Simulation summary

| Crystal | Space group | Case | expt. | Theory | Volume [Å³/atom] |
|---|---|---|---|---|---|
| GaB2P3 | Cmc21 | +2.4% equibiaxial strain in (100) | - | DFT-PBE | 15.0 |
| hcp Ru | - | under 5 GPa pressure | Ru (P63/mmc) at ambient pressure: volume = 13.55 Å³/atom (diffraction) | EAM (force field) | 13.5 |
| K4PCl | R-3m | - | - | DFT-PBEsol | 37.3 |
| titanium vanadium silicide (TiVSi2) | Pmm2 | +2.4% equibiaxial strain in (010) | - | DFT-PBE | 14.2 |
| Ga5P2As3 | R3m | - | - | PET-OMAD-S (machine-learned potential) | 21.6 |
| W3HfS8 | P-6m2 | - | - | PBE+D3(BJ) | 18.3 |
| Bi3AsSe3 | R3m | - | - | SCAN | 32.6 |
| 10H-ZnS | - | +1.5% strain applied along the [11-20] axis | unstrained ZnS (10-layer polytype, P63mc): volume = 19.76 Å³/atom (diffraction) | DFT-PBEsol | 19.3 |